According to r2SCAN, Zr₄SiC₂P (space group P-6m2, #187) has a DOS near E_F (about ±0.2 eV) of 0.315 states/eV per atom.
At the AM05 level, TlLi₂PBr₆ (space group R-3, #148) shows a volume of 30 Å3/atom.
According to r2SCAN, TaAgO₃ (space group R-3c, #167) has a calculated density of 9.235 g/cc, a nearest-neighbor distance averaged over all atoms of 2.080 Å, a length of lattice vector a of 5.522 Å, a length of lattice vector c of 13.76 Å and an average of the 6 shortest interatomic distances from the Ag site of 2.626 Å. In experiments on TaAgO3 (perovskite type), the density is 9.244 g/cm³ (X-ray cell volume).
According to mTASK, InAuTi (space group F-43m, #216) has an electron effective mass of 0.78 m_0.
At the LDA level, sphalerite-type CdSe shows a volume of 28 Å3/atom. Measurements on CdSe (P63mc) find a volume of 28.05 Å³/atom (diffraction).
At the LDA level, CuAu-ordered InCuS₂ (space group P-4m2, #115) (under biaxial strain of +1% in the (001) plane, other dimensions fixed) (remark: without LO-TO splitting) shows a highest-frequency Γ mode without LO–TO splitting of 308 1/cm. Experiment gives unstrained InCuS2 (I-42d) a highest zone-centre phonon of 328 cm⁻¹ (infrared spectroscopy).
According to r2SCAN, Mg5TiSn2 (space group C222) has a volume of 21 Å3/atom.
According to HSE06, Y₂Ge₂O₇ (space group C2/m, #12) ((001) in-plane biaxial strain of +2%) has a largest Ge–ligand distance in the first coordination shell of 1.753 Å and an out-of-plane strain normal to (001) of -2.256 %.
According to optB88-vdW, Cs₂N₃Br (space group P4/mbm, #127) has a volume of 26 Å3/atom.
At the r2SCAN level, RhTa (space group P2₁/m, #11) shows a volume of 16 Å3/atom.
According to SCAN, AlZnCuAg (space group P4mm, #99) has a formation enthalpy of -0.2 eV per atom.
According to PBEsol, ZnRhIrSi (space group F-43m, #216) has a bulk elastic modulus of 252 GPa.
At the HISS level, Ga₂Mn₂YC (space group P4/mmm, #123) shows a lowest q = 0 optical phonon frequency ν_opt (minus sign if imaginary) of 130.3 1/cm.
According to r2SCAN+rVV10, SnCu₂BeTe₄ (space group I-42m, #121) has a DOS near E_F (about ±0.2 eV) of 0.079 states/eV per atom.
At the PET-OMat-S (machine-learned potential) level, In₂Ti₆P (space group P-62m, #189) shows a formation enthalpy of -0.5 eV per atom.
At the HSE06 level, IrTi₃Nb₂ (space group R-3m, #166) (remark: without LO-TO splitting) shows a highest-frequency Γ mode without LO–TO splitting of 438 1/cm.
At the HSE06 level, AgSrP (space group P-6m2, #187) (same cell size and shape as SrPdP) shows a DOS near E_F (about ±0.2 eV) of 0.198 states/eV per atom and a ⟨v_F⟩ of 4.052 10⁵ m/s.
According to r2SCAN, D022 Pd₃V (shear strain of +3% between the [100] and [001] directions) has a DOS near E_F (about ±0.2 eV) of 0.815 states/eV per atom, a ⟨v_F⟩ of 3.329 10⁵ m/s, a spin polarisation of the electronic states near the Fermi level of 42.13 %, a max. atomic spin moment m_s of 1.462 Bohr magnetons, a strain energy of 4.656 meV/atom and a shear stress of 3.422 GPa.
According to HSE06, Sc₂SbAsO₆ (space group R3m, #160) ((10-10) in-plane biaxial strain of +1.6%) (remark: without LO-TO splitting) has a highest-frequency Γ mode without LO–TO splitting of 763 1/cm.
At the LDA level, GaAl₃N₄ (space group Amm2, #38) shows a highest Γ-point phonon frequency of the simulation cell of 801.3 1/cm and an enthalpy of mixing ΔH_mix from the P42/mnm end members GaN and AlN of 5.255 meV/atom.
According to WC, In₂ZnSc (space group P4/mmm, #123) has a θ_D^el of 323.7 K.
At the PET-OMAD-S (machine-learned potential) level, AlCdSbS (space group R3m, #160) shows a bulk elastic modulus of 52 GPa.
At the HSE06 level, CoNiCd2 (space group P4/mmm) (remark: without LO-TO splitting) shows a highest-frequency Γ mode without LO–TO splitting of 221 1/cm.
At the HSE06 level, TlNa₂PS₄ (space group I-42m, #121) (remark: doubtful: it includes the strain energy of another functional's geometry) shows a formation enthalpy of -0.8 eV per atom.
According to PBEsol, GaAlIn₂Se₄ (space group C2, #5) has a formation enthalpy of -0.6 eV per atom.
According to HSE06, In₃SbSe₂ (space group I4/mmm, #139) (uniaxially strained by +2.4% along [110]) has a DOS near E_F (about ±0.2 eV) of 0.267 states/eV per atom, a strain energy of 3.231 meV/atom and a uniaxial stress (tension positive) of 1.887 GPa.
At the r2SCAN level, SnZnBeSiP₄ (space group I-4, #82) shows a lowest q = 0 optical phonon frequency ν_opt (minus sign if imaginary) of 118.1 1/cm, an average high-frequency dielectric constant of 9.609 and a static refractive index n(0) averaged over directions of 3.100.
At the LDA level, Zn₄S₂SeTe (space group C2/m, #12) shows a volume of 18 Å3/atom.
According to PBEsol, ScYRb₂S₄ (space group P2/m, #10) has a formation enthalpy of -1.8 eV per atom.
According to MACE-MPA-0 (machine-learned potential), ZnCa₂O₃ (space group C2/m, #12) has a volume of 13 Å3/atom.
At the PBEsol level, AgPdLu₂ (space group P4/mmm, #123) (same cell size and shape as Y₂PdAg) shows a DOS near E_F (about ±0.2 eV) of 0.671 states/eV per atom.
At the PBEsol level, Au3Sb (space group I4/mmm) shows a DOS near E_F (about ±0.2 eV) of 0.413 states/eV per atom, a ⟨v_F⟩ of 7.256 10⁵ m/s, a direction-averaged Drude plasma frequency of 6.111 eV, a ħω_p,ab of 6.210 eV, a Drude plasma frequency for light polarized along c of 5.910 eV and an orientation-averaged ρλ product of 11.42 10⁻¹⁶ Ω m².